DFT results

Al4CuNi5Mn6(0001) surface [R3m] / r²SCAN / surface energy: 1.93 J/m²
Ru3Pb3O10 [Imm2] / r²SCAN / shear modulus: 86 GPa / Young's modulus: 215 GPa
ferrielectric CIPS / r²SCAN / volume: 22.0 Å³ per atom
Pd9Si2 [Pnma] / r²SCAN / adsorption energy of H by r2SCAN: -0.55 eV / adsorption energy of S by r2SCAN: -2.00 eV / adsorption energy of H less that of S by r2SCAN: 1.45 eV
Ti7Pt2C6 [P-3m1] / r²SCAN / net moment: 0.00 μB per atom
AgBe2AlTe4 [I-4] / HSE06 / theoretical band gap: 2.33 eV
Pd3Se6S2(10-11) surface [R-3], slab: large / r²SCAN / adsorption energy of H by r2SCAN: -0.17 eV / adsorption energy of OOH by r2SCAN: 4.13 eV / adsorption energy of H less that of OOH by r2SCAN: -4.30 eV
LiSiAsTe [Pca21] / the study of doping limits (r²SCAN, against HSE06's band edges) / n-type doping limit below the conduction-band bottom: 0.88 eV
zinc fluoride (ZnF2) [Fm-3m], (210)-oriented surface / r²SCAN / length of the adsorbed CO's bond: 1.119 Å
Ca3N2 [Pbcn], neutral N vacancy / r²SCAN (remark: unsure) / change of the net moment by a vacancy: 0.00 μB
HfTi2O6 [C2/c] / HSE06 / volume: 12.3 Å³ per atom
Cu2MgGeSe4 [I-4] / r²SCAN / shear modulus: 25 GPa / Young's modulus: 67 GPa
KZr2V3O12 [R-3c] / r²SCAN / energy of formation: -2.96 eV per atom
Cd2SnGeP4 [I-4], (121) surface / r²SCAN / surface energy: 0.76 J/m²
molybdenum trioxide (MoO3) [I23] / r²SCAN+U / shear modulus: 32 GPa / Young's modulus: 76 GPa
K4Ce3O9 [Cm] / r²SCAN / volume: 16.9 Å³ per atom
Zn4CuYSr3Na2Si5 [R3m] / r²SCAN+rVV10 / density: 4.12 g/cm³ / energy above competing phases: 43 meV/atom / cohesive energy: 3.39 eV/atom / states at Fermi level: 0.20 per eV per atom
MgBa2S3(110) surface [Pnma] / r²SCAN+rVV10 / surface energy: 0.78 J/m²
CaSrCs2Br6 [P21/c] / PBEsol ΔSCF, scaled to measurement / estimated energy of Ce³⁺'s lowest 4f-5d absorption: 3.67 eV
Zn6As3Br2Cl [I212121], (016) surface / r²SCAN+rVV10 / surface energy: 0.53 J/m²
ScAu2Al [P63/mmc] / revTPSS / volume: 18.1 Å³ per atom
GaSb5 [P3m1] / r²SCAN+rVV10 / density: 6.28 g/cm³ / energy above competing phases: 46 meV/atom / cohesive energy: 2.86 eV/atom / states at Fermi level: 0.29 per eV per atom
GaInSr2O5 [Ima2] / HSEsol / energy of formation: -2.40 eV per atom
Zr2NbN3 [P-3m1] / PBEsol / shear modulus: 164 GPa / Young's modulus: 413 GPa